First-principles data

According to HSE06@PBE, In3AlAs4 (Cm) has a computed energy band gap of 1.01 eV.
According to DFT (LDA), the (100) surface of In2GaP3 (Imm2) (6.0 Å film) has an ionization potential (IP) of 5.41 eV.
According to DFT-PBEsol, the (110) surface of L10 CuNi (P4/mmm) (8.7 Å film) has a surface energy σ of 2.31 J m⁻².
According to DFT-PBEsol, CrGe2S3 (Immm, #71) has a cell volume per atom of 17.7 A^3/atom.
According to DFT-PBEsol, a neutral N vacancy defect (next to 1 Ga and 3 In) in ordered In0.5Ga0.5N (P3m1, #156) (relative to the pure elements, supercell of 36 atoms) has an E_f of 1.52 eV.
According to DFT-PBE, cubic TiH2(111) (thickness t = 17.9 Å) has a N(E) within ~0.2 eV of EF of 0.675 states/eV per atom.
According to PET-OMat-S (machine-learned potential), ordered NiGe0.5Si0.5 (P2_1/m, #11) has a min. optical phonon freq. at Γ (imag. as negative) of 120.5 cm⁻¹.
At the DFT-PBEsol level, a (110) film of NiAl (about 8 Å thick) shows a work function of 4.81 eV.
According to DFT-PBE, F substituting for O (next to 1 Mo) in WMoO6 (P4mm) (1 in 24) (remark: doubtful) has a net spin magnetic moment per cell of 0.000 μ_B and a max. atomic spin moment ms of 0.000 μ_B.
At the PBE+D3(BJ) level, a Si dopant on a Ga site in ordered In0.5Ga0.5Se (P-6m2, #187) (1-in-8 replacement) shows a substitution energy E_sub of 1.56 eV.
According to PET-OMat-S+D3(BJ) (machine-learned potential), a neutral Mo vacancy defect (site 2 of 2) in ordered W0.5Mo0.5S0.25Se1.75 (P3m1, #156) (relative to the pure elements, supercell of 36 atoms) has an E_f of 4.75 eV.
At the DFT-PBEsol level, an As dopant on a Te site in ZrSeTe (P-6m2, #187) (12.5% As-doped) (remark: doubtful: the average over energy may be far from the value at the Fermi level itself, and can even change the other way) shows a N(E) within ~0.4 eV of EF of 0.551 states/eV per atom.
According to revPBE, CuCa2O3(010) (Immm, #71) (thickness t = 7.6 Å) has an electron affinity of 2.99 eV.
According to DFT-PBEsol, a neutral Si vacancy (4-fold site) in gamma-Si3N4 (Fd-3m) (28-atom cell, Si-rich) (remark: doubtful: it includes the strain energy of another functional's geometry) has an E_f of 9.83 eV.
At the DFT-PBE level, B2 CoTi(110) (thickness t = 8.4 Å) shows an average nearest-neighbour interatomic distance of 2.481 Å, a slab thickness between the outermost nuclei of 6.410 Å and a minimum distance between any two atoms of 2.380 Å.
At the rigid-ion Morse (force field) level, antifluorite Li2O shows a cell volume per atom of 8.2 A^3/atom. In experiments on it, the volume is 8.22 Å³/atom (diffraction).